DFT results

MoN2F4 in P-1, ε_[100] = +0.8%, uniaxial; r2SCAN+rVV10; maximum spin magnetic moment on a single atom: 1.198 μB; strain-induced change in total energy: 0.440 meV per atom; axial stress under uniaxial loading (tensile positive): 1.087 GPa
Li2CrOF5 in Cm, cell parameters taken from Li2MoOF5; PBEsol; maximum spin magnetic moment on a single atom: 0.854 μB
Ba2ScRuO6 in Fm-3m; HSE06 (remark: not the ground state); maximum spin magnetic moment on a single atom: 1.817 μB; vs measured: ordered moment = 2.04 μB (for Ru, 3 K, neutron powder diffraction)
Cs2NaMoF6 in Fm-3m; Hartree-Fock; maximum spin magnetic moment on a single atom: 2.155 μB
Mg2VI6 in P-31m; rev-vdW-DF2; maximum spin magnetic moment on a single atom: 2.577 μB
Hf2VS3Se3 in P3m1, on the lattice of Hf2SnS3Se3; HSE06; maximum spin magnetic moment on a single atom: 1.289 μB
VHf2S2Se4 in C2, cell parameters taken from SnHf2S2Se4; HSE06; maximum spin magnetic moment on a single atom: 1.210 μB
Cu3V2O8 in P-1; HISS; maximum spin magnetic moment on a single atom: 0.798 μB